EuWO4Cl (space group C2/m)
functional: the Hubbard-I limit (on PBEsol, with multiplets scaled to measurement)
valence-band-to-4f charge-transfer energy: 3.0 eV
rare-earth valence (Hubbard-I): 3

EuAsO4 (space group I41/amd)
functional: the Hubbard-I limit (on PBEsol, with multiplets scaled to measurement)
valence-band-to-4f charge-transfer energy: 3.6 eV
rare-earth valence (Hubbard-I): 3

K2EuIO6 (space group Fm-3m)
functional: the Hubbard-I limit (on PBEsol, with multiplets scaled to measurement)
valence-band-to-4f charge-transfer energy: 2.76 eV
rare-earth valence (Hubbard-I): 3

EuSbO4 (space group P21/c)
functional: the Hubbard-I limit (on PBEsol, with multiplets scaled to measurement)
valence-band-to-4f charge-transfer energy: 3.26 eV
rare-earth valence (Hubbard-I): 3

rubidium lithium europium chloride Rb2LiEuCl6 (space group Fm-3m)
functional: the Hubbard-I limit (on PBEsol, with multiplets scaled to measurement)
valence-band-to-4f charge-transfer energy: 2.29 eV
rare-earth valence (Hubbard-I): 3

Eu2O2Te (space group I4/mmm)
functional: the Hubbard-I limit (on PBEsol, with multiplets scaled to measurement)
valence-band-to-4f charge-transfer energy: 2.4 eV
rare-earth valence (Hubbard-I): 3

Eu2Hf2O5S2 (space group I4/mmm)
functional: the Hubbard-I limit (on PBEsol, with multiplets scaled to measurement)
valence-band-to-4f charge-transfer energy: 1.9 eV
rare-earth valence (Hubbard-I): 3

EuBiGeO6 (space group P312)
functional: the Hubbard-I limit (on PBEsol, with multiplets scaled to measurement)
valence-band-to-4f charge-transfer energy: 3.2 eV
rare-earth valence (Hubbard-I): 3